According to vdW-DF2, 1T-VSe₂ has a lattice constant a of 3.562 Å and a lattice constant c of 6.390 Å. Experimentally, it has a = 3.358, c = 6.101 Å (1T polytype, 300 K, powder X-ray diffraction).
At the DFT-PBEsol level, cubic Na₂S shows a lattice constant a of 6.508 Å. Experiment gives Na2S (Fm-3m) a = 6.539 Å (antifluorite).
According to DFT (LDA), intermetallic CePt (No. 63) has a lattice constant a of 3.777 Å, a lattice constant b of 10.845 Å and a lattice constant c of 4.297 Å. Measurements on CePt (Cmcm) find a = 3.884, b = 10.845, c = 4.516 Å (diffraction, on the paper's own axes).
According to HSE06+D3, chalcopyrite ZnSnP₂ (No. 122) has a lattice constant a of 5.595 Å and a lattice constant c of 11.200 Å. In the lab, ZnSnP2 (I-42d) shows a = 5.65, c = 11.3 Å (chalcopyrite, 298 K).